First-principles data

crystal & symmetry & observed & method & V/N [Å³/atom] \\
\hline
TiNb$_{3}$Re$_{2}$B$_{4}$ & Amm2, orthorhombic & - & r2SCAN & 11.8 \\
zinc blende AlP & F$\bar{4}$3m, cubic & - & r2SCAN & 20.5 \\
Pt$_{6}$Al$_{3}$Ge$_{2}$Si & P2$_{1}$, monoclinic & - & r2SCAN & 15.0 \\
GaSn$_{2}$Bi & I$\bar{4}$2d, tetragonal & - & r²SCAN+rVV10 & 33.4 \\
Si$_{41}$C$_{39}$ & P$\bar{4}$, tetragonal & - & r2SCAN & 10.5 \\
Cd$_{5}$Te$_{4}$S & R3m, rhombohedral & - & r²SCAN+rVV10 & 32.6 \\
La$_{3}$N$_{4}$H$_{3}$ & I4mm, tetragonal & - & r2SCAN & 14.8 \\
MgMoN2 & P63/mmc & volume 9.68 Å³/atom (298 K, diffraction) & r2SCAN & 9.6 \\
Mg$_{20}$Zn$_{7}$Mn$_{8}$O$_{35}$ & R$\bar{3}$, rhombohedral & - & r2SCAN & 9.7 \\
LaScSi$_{2}$B$_{2}$O$_{10}$ & Pc, monoclinic & - & r2SCAN & 10.6 \\
CoZr2PTe2 & R-3m & - & r2SCAN & 20.9 \\
Li$_{2}$Sr$_{3}$GeSe$_{2}$ & P$\bar{3}$m1, trigonal & - & r2SCAN & 26.4 \\
Ca$_{15}$Mg$_{6}$Sb$_{4}$As$_{2}$S$_{12}$ & P3, trigonal & - & r²SCAN+rVV10 & 25.2 \\
CuReO$_{4}$ & Fd$\bar{3}$m, cubic & - & r²SCAN+U+rVV10 & 13.4 \\
Li3NiFeSc3O8 & P2 & - & r²SCAN+U & 9.8 \\
KBa$_{4}$Ca(BO$_{3}$)$_{3}$Te & I4/mcm, tetragonal & - & r2SCAN & 17.8 \\
Ba$_{31}$O$_{30}$(OH)Br & P1, triclinic & - & PBE0 & 21.4 \\
SiAs$_{2}$ & Pnma, orthorhombic & SiAs2 (Pa-3): volume 18.21 Å³/atom (diffraction) & r2SCAN & 24.5 \\
dreyerite (BiVO$_{4}$) & - & volume 14.63 Å³/atom (diffraction) & HSE06 & 14.3 \\
ZnBe$_{2}$S$_{3}$ & Cmc2$_{1}$, orthorhombic & - & r2SCAN & 16.0 \\
Hf2CrCo3 & R-3m & - & r2SCAN & 14.2 \\
Sr$_{2}$Ru$_{3}$O$_{8}$ & C2/m, monoclinic & - & r2SCAN & 13.8 \\
Cs$_{2}$NaCeF$_{6}$ & Fm$\bar{3}$m, cubic & - & r²SCAN+U & 19.5 \\
Pd$_{4}$Ag$_{3}$Hg & C2/m, monoclinic & - & r2SCAN & 16.3 \\